Computed values

- InMnGaF6 (space group P312): AM05 total magnetic moment per atom 0.56 μ_B/atom
- WVS3Se (space group P3m1), +1% biaxial strain in the (0001) plane: HSE06+D3(BJ) total magnetic moment per atom 0.17 μ_B/atom
- Cs2RhClBr5 (space group I4mm): HSE06 hybrid DFT total magnetic moment per atom 0.11 μ_B/atom
- BaFeO3 (space group Pm-3m), -0.75% equibiaxial strain in (001): BEEF-vdW total magnetic moment per atom 0.71 μ_B/atom; vs measured: unstrained BaFeO3 (cubic perovskite, Pm-3m): saturation moment per atom 0.7 μB (powder, in a saturating field, magnetisation)
- DyCu3Ga2 (space group P6/mmm): HSE06 hybrid DFT total magnetic moment per atom 0.77 μ_B/atom
- MnSiO3 (space group R-3), same cell size and shape as MnGeO3: GGA-PBEsol total magnetic moment per atom 0.00 μ_B/atom
- Ti2PdAl3 (space group R-3m), same cell size and shape as Zr2PdAl3: WC total magnetic moment per atom 0.31 μ_B/atom
- 1T-VS2 (space group P-3m1): r2SCAN-L total magnetic moment per atom 0.30 μ_B/atom
- corundum-type V2O3, -1.2% equibiaxial strain in (10-10): OFR2 total magnetic moment per atom 0.80 μ_B/atom
- KGdTe2 (space group R-3m): HSE06 hybrid DFT total magnetic moment per atom 1.75 μ_B/atom
- MnFeAl2 (space group P4/mmm): LDA (VWN) total magnetic moment per atom 0.58 μ_B/atom; vs measured: MnFeAl2 (alloy, Pm-3m): saturation moment per atom 0.4725 μB (5 K, vibrating sample magnetometry)
- NbCoGa2 (space group P4/mmm), same cell size and shape as VCoGa2: r2SCAN meta-GGA total magnetic moment per atom 0.12 μ_B/atom
- L12 Mn3Ge (space group Pm-3m), -2% biaxial strain in the (001) plane: HSEsol total magnetic moment per atom 3.12 μ_B/atom; vs measured: unstrained Mn3Ge (D0_22, I4/mmm): saturation moment per atom 0.23 μB (298 K, composition Mn3.4Ge)
- CaMn2Sb2 (space group P2_1/m): GGA-PBEsol total magnetic moment per atom 0.95 μ_B/atom
- Li3CrMo2O6 (space group C2/m): PBEsol+SOC (remark: not the ground state) total magnetic moment per atom 0.15 μ_B/atom
- YTiBr2Cl4 (space group P1): HSE06+D3(BJ) total magnetic moment per atom 0.12 μ_B/atom